Simulation summary

[PET-MAD-S 1.6 (machine-learned potential)] Si4GeC3 (P-43m), -3% biaxial strain in the (001) plane: energy relative to the unstrained cell = 24.60 meV/atom, mean in-plane stress, positive in tension = -10.83 GPa
[DFT (PBE)] cubic Si (I4̄3m), under uniaxial strain of +3.6% in the [001] direction: energy relative to the unstrained cell = 11.22 meV/atom, uniaxial stress, positive in tension = 4.557 GPa
[DFT (PBE)] tetragonal InBiO₂Te (I4mm): volume = 20.0 Å³ per atom
[DFT (PBEsol)] tetragonal Sr₂RuFeO₆ (strontium ruthenium iron oxide) (P4/mmm), under uniaxial strain of +1.5% in the [110] direction: lattice constant a = 5.543 Å, lattice constant c = 3.783 Å, density = 6.118 g/cm³, mean distance to the nearest neighbour = 2.078 Å, shortest distance from Sr to its first shell of neighbours = 2.710 Å, longest distance from Sr to its first shell of neighbours = 2.771 Å
[DFT (PBEsol)] face-centered cubic Ni: volume = 10.4 Å³ per atom [measured: volume 10.94 Å³/atom (diffraction)]
[PBE+D3(BJ)] trigonal TiSSe (P3̄m1), uniaxial [11̄00] strain of +2%, laterally clamped: density of states within about 0.2 eV of the Fermi level = 0.273 states/eV per atom, energy relative to the unstrained cell = 2.751 meV/atom, uniaxial stress, positive in tension = 2.572 GPa
[PBE+D3(BJ)] hexagonal W₂NbTaS₄Se₄ (P6̄m2), +0.8% equibiaxial strain in (0001): strain normal to the (0001) plane = -0.174 %
[DFT (PBE)] tetragonal NbNO (I4₁md), at 8 gigapascals (remark: without LO-TO splitting): top optical phonon = 782 cm⁻¹
[HSE06@PBE] tetragonal K₃TaO₈ (potassium tantalum oxide) (I4̄2m): calculated smallest direct gap = 5.779 eV
[DFT (PBE)] orthorhombic CoNiSn₂ intermetallic (Pnnm): calculated band gap = 0.00 eV
[WC] Mn3Fe2Ni5 (P4/mmm): calculated band gap = 0.00 eV
[DFT (r2SCAN)] orthorhombic TlPbI₃ (thallium lead iodide) (Cmcm), +4.5% shear, axes [001] and [100]: energy relative to the unstrained cell = 1.818 meV/atom, shear stress = 0.304 GPa